Calculated properties

DFT (r2SCAN) run on Pb4GeSn3 (Amm2), (010) in-plane biaxial strain of -2.4% finished: length of lattice vector a = 4.589 Å, unit-cell edge length b = 9.504 Å, lattice parameter c = 13.13 Å, ρ = 7.290 g/cm3, mean nearest-neighbour distance = 2.798 Å, shortest Pb–X distance (X in the first shell) = 2.772 Å
hybrid DFT (HSE06) run on Ba2Ag2SeTeF2 (P4mm) finished: length of lattice vector a = 4.451 Å, lattice parameter c = 9.672 Å, ρ = 6.369 g/cm3, mean nearest-neighbour distance = 2.739 Å
DFT (r2SCAN) run on 2H-YCuO2, (0001) in-plane biaxial strain of -0.5% finished: length of lattice vector a = 3.515 Å, lattice parameter c = 11.37 Å, ρ = 5.036 g/cm3, mean nearest-neighbour distance = 1.926 Å, shortest O–X distance (X in the first shell) = 1.809 Å, longest O–neighbour distance in the first coordination sphere = 1.809 Å [experiment: unstrained YCuO2 (P63/mmc): a = 3.522, c = 11.42 Å (powder)]
hybrid DFT (HSE06) run on K2CdSiTe4 (I-42m) finished: length of lattice vector a = 8.669 Å, lattice parameter c = 7.242 Å, ρ = 4.448 g/cm3, mean nearest-neighbour distance = 2.844 Å